DFT results

optB86b-vdW+U predicts that HfTiO4 (space group C2/m) has a computed direct gap E_g,dir of 3.434 eV.
HSE06+D3(BJ) predicts that AgNa3O2 (space group R-3m) has a computed direct gap E_g,dir of 2.898 eV.
PBEsol predicts that Ga3AlP4 (space group R3m) has a computed direct gap E_g,dir of 1.708 eV.
RPBE predicts that a sheet of BiSb3S6 (remark: doubtful: it relaxed to a cell whose proportions differ from the given one's by over 8%) has a computed direct gap E_g,dir of 1.498 eV.
HSE06@PBE predicts that SnGe2SiO8 (space group Pm) (-4.5% uniaxial strain along [010]) has a computed direct gap E_g,dir of 3.978 eV.
PBE gives RbLiTa2O6 (space group R3m) a computed direct gap E_g,dir of 2.716 eV.
HSE06 gives rutile MgF2 (space group P42/mnm) (+0.8% uniaxial strain along [110]) a computed direct gap E_g,dir of 9.124 eV. In experiments on unstrained MgF2 (P42/mnm), the band gap is 12.2 eV.
HSE06@PBE gives SnSi3O8 (space group Cmmm) a computed direct gap E_g,dir of 5.390 eV.
HSE06 predicts that SnSiC2 (space group P-4m2) (-0.8% uniaxial strain parallel to [100]) has a computed direct gap E_g,dir of 2.711 eV.
GW (G0W0@PBE) predicts that TiGeO4 (space group Cmmm) has a computed direct gap E_g,dir of 2.736 eV.
r2SCAN gives YN (space group P63/mmc) a computed direct gap E_g,dir of 1.370 eV. When YN (Fm-3m) is measured, the smallest direct gap is 1.45 eV (powder, optical absorption edge).
LDA gives Pb4SnSe4Te (space group R3m) a computed direct gap E_g,dir of 0.167 eV. Experiment gives Pb4SnSe4Te (alloy, Fm-3m) a band gap of 0.14 eV (300 K, handbook value).